We ran optB88-vdW on Ba2P in I41/amd (remark: doubtful: it includes the strain energy of another functional's geometry) and found that its formation energy from the elements is -0.87 eV atom⁻¹.
We ran PBEsol on PtBaAs2O8 in C2/m and found that its formation energy from the elements is -1.47 eV atom⁻¹.
We ran PBEsol+D3(BJ) on Zn2Mg2S2SeTe in Pm and found that its formation energy from the elements is -0.94 eV atom⁻¹.
When MnP-type PtGe in Pnma is calculated with r2SCAN+SOC, the formation energy from the elements is -0.43 eV atom⁻¹. In the lab, it shows a formation enthalpy of -90.79 kJ/mol, or -0.4705 eV/atom (direct synthesis calorimetry).
When WZrSe2Te2 in P3m1 is calculated with vdW-DF2, the formation energy from the elements is -0.51 eV atom⁻¹.
We ran PBEsol on VAg3S3Se in R3m and found that its formation energy from the elements is -0.37 eV atom⁻¹.
We ran LDA on In2TaTi3 in P4/mmm (remark: doubtful: it includes the strain energy of another functional's geometry) and found that its formation energy from the elements is -0.18 eV atom⁻¹.
When OsKCsO4 in I-4 is calculated with MACE-MPA-0 (machine-learned potential), the formation energy from the elements is -1.53 eV atom⁻¹.
We ran r2SCAN+D3(BJ)-ATM on B-Ta2O5 in C2/c and found that its formation energy from the elements is -3.10 eV atom⁻¹. When Ta2O5 (β, orthorhombic) is measured, the formation enthalpy is -2047.3 kJ/mol.
We ran r2SCAN+D3(BJ) on GaS in R3m and found that its formation energy from the elements is -0.82 eV atom⁻¹. Experiment gives GaS (P63/mmc) a formation enthalpy of -196 kJ/mol.
We ran PBEsol on AuSr2O2Br in R-3m and found that its formation energy from the elements is -2.09 eV atom⁻¹.
When NbHf2Ge in P4/mmm is calculated with PET-OMAD-S (machine-learned potential), the formation energy from the elements is -0.37 eV atom⁻¹.
We ran PET-OMat-S (machine-learned potential) on Mn3Nb2Sc in P4/mmm and found that its formation energy from the elements is -0.07 eV atom⁻¹.
When NiPtAl2 in I-4m2 is calculated with r2SCAN, the formation energy from the elements is -0.80 eV atom⁻¹.
We ran r2SCAN on Sn2Pb3S4Se in R3m and found that its formation energy from the elements is -0.57 eV atom⁻¹.
We ran WC on CTGS (Ca3Ga3Si2TaO14) (remark: doubtful: it includes the strain energy of another functional's geometry) and found that its formation energy from the elements is -2.66 eV atom⁻¹.
When AgNi4Zn5 in P4/mmm is calculated with LDA (remark: doubtful: it includes the strain energy of another functional's geometry), the formation energy from the elements is -0.23 eV atom⁻¹.
When MnCrNb2 in Fm-3m is calculated with r2SCAN-L, the formation energy from the elements is -0.03 eV atom⁻¹.
We ran rMS-RPBEl on Ag2Ru5 in I4/mmm (remark: doubtful: it includes the strain energy of another functional's geometry) and found that its formation energy from the elements is 0.25 eV atom⁻¹.
When SnSi3Ge3C in Cm is calculated with optB86b-vdW (remark: doubtful: it includes the strain energy of another functional's geometry), the formation energy from the elements is 0.28 eV atom⁻¹.
We ran optB86b-vdW on Sn2NbBa3O9 in P-3m1 (remark: doubtful: it includes the strain energy of another functional's geometry) and found that its formation energy from the elements is -2.67 eV atom⁻¹.
When Zn2CdBeS4 in I-42m is calculated with HSE06, the formation energy from the elements is -0.96 eV atom⁻¹.
We ran r2SCAN on SrAg2GeSi in I4mm and found that its formation energy from the elements is -0.34 eV atom⁻¹.
When ZnSr2Ba in P4/mmm is calculated with HSE06, the formation energy from the elements is -0.05 eV atom⁻¹.
We ran LDA on AlAu2Cd in P4/mmm and found that its formation energy from the elements is -0.30 eV atom⁻¹.
We ran HSE06 on CrTa4 in I4/m and found that its formation energy from the elements is 0.16 eV atom⁻¹.
We ran rMS-RPBEl on MgSr2BaTe4 in P2/m and found that its formation energy from the elements is -1.51 eV atom⁻¹.
We ran LDA on AgAuMgSr in R3m and found that its formation energy from the elements is -0.49 eV atom⁻¹.
When Ni2YGe in R-3m is calculated with r2SCAN, the formation energy from the elements is -0.58 eV atom⁻¹.
When IrLiS2 in R-3m is calculated with PBEsol, the formation energy from the elements is -0.74 eV atom⁻¹.
We ran r2SCAN on IrAsTe in Pmn21 (remark: doubtful: two programs disagree under PBEsol) and found that its formation energy from the elements is -0.50 eV atom⁻¹.
When AgSbSe in Pnma is calculated with HSE06 (remark: doubtful: it includes the strain energy of another functional's geometry), the formation energy from the elements is -0.17 eV atom⁻¹.